First-principles data

InAlBAs3 (Cm) by GGA-PBEsol (remark: without LO-TO splitting) -> highest optical phonon frequency at Γ 600 cm⁻¹
ZnGa2SnN4 (Pmm2) by GGA-PBEsol (remark: without LO-TO splitting) -> highest optical phonon frequency at Γ 673 cm⁻¹
ZnPdPtSi2 (C2) by r²SCAN+SOC -> V/N 16 A^3/atom
Ti2AlC MAX phase (P63/mmc) by r²SCAN -> phonon-induced electrical resistivity parallel to the basal plane at 300 K 8.382 μΩ cm, ρc (phonon-limited, 300 K) 32.86 μΩ cm, electron-phonon coupling strength λ 0.161, mean free path of electrons at 300 K 15.67 nm [expt.: resistivity = 36 μΩ cm (295 K), resistivity = 22.6 μΩ cm (298 K, electrical conductivity)]
tetragonal Cs₃RbSe₂ (P4̄m2, No. 115), at a pressure of 0.5 GPa by r²SCAN -> lowest zone-center optical phonon frequency (negative if imaginary) 41.83 cm⁻¹, average ε∞ 3.301, isotropically averaged refractive index n(λ → ∞) 1.817, birefringence n∥ − n⊥ relative to the optic axis 0.001
tetragonal CuGeP₂ (I4̄2d, No. 122) by r²SCAN -> lowest zone-center optical phonon frequency (negative if imaginary) 107.0 cm⁻¹
trigonal Br₆CdCsLu (P312, No. 149) by r²SCAN -> V/N 40 A^3/atom
rhombohedral CdO₇Zn₆ (R3m, No. 160) by PET-OMAD-S (machine-learned potential) -> bulk modulus 135 GPa
tetragonal Co₄Rh (I4/m, No. 87) by SevenNet-l3i5 (machine-learned potential) (remark: without LO-TO splitting) -> highest optical phonon frequency at Γ 268 cm⁻¹
trigonal CuMg₆Pd₂ (P3̄m1, No. 164) by r²SCAN -> V/N 17 A^3/atom
orthorhombic K₂LiNaSeTe (I2₁2₁2₁, No. 24) by optB88-vdW -> calculated E_gap 2.3 eV
cubic FeLaO₆Sr₂ (Fm3̄m, No. 225) by PBEsol+DMFT (remark: not the ground state) -> largest long-lived d-shell local moment in the paramagnetic state 2.925 μ_B, max. d-shell μ_inst 3.179 μ_B
AuAgF6 (R-3) by r²SCAN (remark: doubtful: two programs disagree under PBEsol) -> V/N 17 A^3/atom
orthorhombic B₂NiTi₂ (Cmmm, No. 65) by r²SCAN -> V/N 10 A^3/atom
trigonal Al₃AsIn₃N₅ (P3m1, No. 156) by r²SCAN -> ρ_calc 5.332 g/cm³, mean NN distance 2.023 angstrom, cell length a 3.233 angstrom, length of lattice vector c 19.63 angstrom, mean distance between the nitrogen site and the 4 closest atoms 2.015 angstrom
rock-salt TaC (Fm-3m), -1.5% uniaxial strain along [111] by N12 -> lowest zone-center optical phonon frequency (negative if imaginary) 598.8 cm⁻¹
monoclinic Mg₂N₃Ta (C2/c, No. 15) by r²SCAN+SOC -> calculated E_gap 2.0 eV
tetragonal Ge₅Sn₃ (P4̄m2, No. 115), under biaxial strain of -1.5% in the (110) plane by HSE -> elastic strain energy 4.131 meV per atom, average of the two in-plane principal stresses (tension taken as positive) -1.662 GPa
SnZnSe2 (Cm) by WC -> hole effective mass (harmonic mean over directions) 0.416 m_e
cubic Ba₃Mg₄Sr (Im3̄m, No. 229) by GGA-PBEsol -> aggregate compressional wave velocity VP 3.212 km/s, transverse sound velocity vt of the polycrystalline aggregate 1.843 km/s, elastic-constant Debye temperature TD 181.0 K
In5Al2As4P3 (R3m), +4.5% shear strain between [1-100] and [0001] by PET-MAD-S 1.6 (machine-learned potential) (remark: without LO-TO splitting) -> highest optical phonon frequency at Γ 429 cm⁻¹
SnGeS4 (I-4), +3% biaxial strain in the (100) plane by GGA-PBEsol -> lowest zone-center optical phonon frequency (negative if imaginary) 66.93 cm⁻¹
tetragonal GeP₄SnZn₂ (I4̄, No. 82), [100], [001] shear strain component = +1.2% by HSE -> calculated E_gap 1.8 eV
monoclinic Cd₂Cu₄GeS₈Si (Pm, No. 6) by SevenNet-l3i5 (machine-learned potential) -> V/N 20 A^3/atom